DFT results

Calculations on Hf1 O8 V3 in P2/m, no. 10 with SCAN yield a density of states within about 0.4 eV of the Fermi level of 0.307 states/eV per atom, a spin polarisation near the Fermi level of 99.88 % and a largest spin moment on one atom of 1.159 μB.
Calculations on AgAlTe2 in I-42d (+1.6% biaxial strain in the (001) plane, other dimensions held) with GGA-PBE (remark: without LO-TO splitting) yield a highest zone-center phonon of 290 cm-1.
Experimentally, unstrained Si (Fd-3m) has a volume of 20.02 Å³/atom (298 K, diffraction). With PW91, we obtain for hexagonal diamond silicon in P63/mmc, no. 194 (+1% uniaxial strain along [1-100]) a volume of 20.6 Å³/atom.
In the lab, unstrained Al2 Cu1 (θ, I4/mcm) shows a density of 4.36 g/cm³. With GGA-PBEsol, we obtain for Al2 Cu1 in P-3m1, no. 164 (+1.5% biaxial strain in the (11-20) plane) a lattice constant a of 2.865 Å, a lattice constant c of 6.255 Å, a density of 4.453 g/cm³, a mean distance to the nearest neighbour of 2.564 Å, a shortest distance from Cu to its first shell of neighbours of 2.564 Å and a longest distance from Cu to its first shell of neighbours of 2.865 Å.
Experiment gives unstrained In2O3 (Ia-3) a band gap of 2.6 eV. Calculations on In2O3 in R-3 (+5.4% shear strain between [0001] and [11-20]) with r²SCAN yield a computed smallest direct gap of 1.789 eV.
In the lab, unstrained AlAs (F-43m) shows a volume of 22.67 Å³/atom (diffraction). With GFN1-xTB (tight binding), we obtain for zinc-blende AlAs in F-43m (+1.5% uniaxial strain along [001]) a volume of 21.8 Å³/atom.
Calculations on C3 Gd1 Mo1 in Pmmn, no. 59 with PBE+U yield a lattice constant a of 3.330 Å, a lattice constant b of 5.441 Å and a lattice constant c of 6.951 Å.
Calculations on Ge1 S1 Se1 Sn1 in Pm, no. 6 (+3% biaxial strain in the (001) plane, other dimensions held) with LDA (remark: doubtful) yield an electron effective mass of 0.49 m_e.
Calculations on N1 P1 Sc2 in P4/mmm, no. 123 with GGA-PBE yield an elastic constant C33 of 263.2 GPa, an elastic constant C44 of 80.84 GPa, a Poisson's ratio (Hill average) of 0.205, a longitudinal speed of sound in a polycrystal of 8.194 km/s, a transverse speed of sound in a polycrystal of 4.989 km/s and an elastic Debye temperature of 660.5 K.
Calculations on O6 Sn2 Ti1 Zr1 in R3m, no. 160 with GGA-PBEsol yield a volume of 13.3 Å³/atom.
Calculations on Cd3 Se4 Zn1 in P3m1, no. 156 (-0.75% biaxial strain in the (0001) plane) with GGA-PBE yield an electron effective mass of 0.07 m_e.
Measurements on ZrO2 (phase not stated) find a band gap of 5.68 eV. Calculations on rutile-type ZrO2 in P42/mnm with PBE0@PBE yield a computed band gap of 6.31 eV.
With SCAN, we obtain for In1 N2 Sc1 in P4/mmm, no. 123 a computed smallest direct gap of 1.266 eV.
Calculations on As1 Cd1 Te3 in C2/m, no. 12 with PBE+D3(BJ) yield a density of 6.144 g/cm³, a mean distance to the nearest neighbour of 2.660 Å, a lattice constant a of 7.016 Å, a lattice constant b of 12.21 Å, a lattice constant c of 7.551 Å and a β of the conventional cell of 107.6 °.
With PBEsol+U, we obtain for Fe1 La2 O6 Sc1 in P4/mmm, no. 123 a volume of 12.0 Å³/atom.
With GGA-PBEsol, we obtain for Ce3In in Pm-3m (+1.5% biaxial strain in the (110) plane) a volume of 26.5 Å³/atom.
With HSE, we obtain for a two-dimensional (2D) nanosheet of As1 Cd2 I1 a computed band gap of 1.02 eV.
With LDA, we obtain for Al1 As5 In4 N1 Sc1 in P3m1, no. 156 (remark: doubtful: it includes the strain energy of another functional's geometry) a formation energy of -0.29 eV/atom.
With RPBE, we obtain for In1 Na1 O1 in P4/mmm, no. 123 an elastic constant C33 of 178.7 GPa, an elastic constant C44 of 29.81 GPa, a Poisson's ratio (Hill average) of 0.197, a longitudinal speed of sound in a polycrystal of 4.164 km/s, a transverse speed of sound in a polycrystal of 2.558 km/s and an elastic Debye temperature of 316.4 K.
Calculations on As3 In4 P1 in Cmm2, no. 35 (+2.4% biaxial strain in the (100) plane) with GGA-PBE yield a lattice constant a of 8.547 Å, a lattice constant b of 17.75 Å, a lattice constant c of 6.273 Å, a density of 4.991 g/cm³, a mean distance to the nearest neighbour of 2.653 Å and a shortest distance from As to its first shell of neighbours of 2.681 Å.
Calculations on Re1 S1 Te1 in P63mc, no. 186 with vdW-DF2 (remark: doubtful: it relaxed to a cell whose proportions differ from the given one's by over 8%) yield a computed band gap of 0.00 eV.
With MACE-MPA-0 (machine-learned potential), we obtain for CoCuAl2 in Fm-3m a bulk modulus of 166 GPa.
With GGA-PBEsol, we obtain for S2 Te1 Zn3 in P3m1, no. 156 an elastic constant C33 of 124.2 GPa, an elastic constant C44 of 24.91 GPa, a Poisson's ratio (Hill average) of 0.304, a longitudinal speed of sound in a polycrystal of 4.649 km/s, a transverse speed of sound in a polycrystal of 2.465 km/s and an elastic Debye temperature of 292.8 K.
Calculations on Cd1 O4 Sn1 Zn1 in Pmma, no. 51 with GGA-PBE yield an elastic Debye temperature of 385.3 K.
With B3LYP, we obtain for O6 Pb2 Sn1 Zr1 in P4/mmm, no. 123 a computed smallest direct gap of 4.076 eV.
Calculations on Ni4SiGe3 in Pm (+2% biaxial strain in the (010) plane) with GGA-PBE yield a volume of 13.5 Å³/atom.
With PBE+U, we obtain for La2NiVO6 in P21/c a formation energy of -3.02 eV/atom.
Experimentally, TiS2 (C2/m) at ambient pressure has a volume of 39.12 Å³/atom (diffraction). Calculations on spinel titanium disulfide (at 8 GPa) with PET-OMAD-S (machine-learned potential) yield a volume of 16.3 Å³/atom.
Calculations on GaAl2BN4 in Pmm2 with MACE-MPA-0 (machine-learned potential) (remark: without LO-TO splitting) yield a highest zone-center phonon of 954 cm-1.
Calculations on Hg2Zn2SeTe3 in Pm (-2% biaxial strain in the (001) plane) with GGA-PBE yield an energy relative to the unstrained cell of 6.776 meV/atom and a mean in-plane stress, positive in tension of -1.620 GPa.
Calculations on Ag1 Ga1 O1 Te1 in R3m, no. 160 (on the lattice of AgGaOSe) with GGA-PBEsol (remark: doubtful) yield a mean Fermi velocity of 6.520 10⁵ m/s.
Calculations on Zr2TiSnS8 in P2/m with LDA (VWN) yield a computed band gap of 0.00 eV.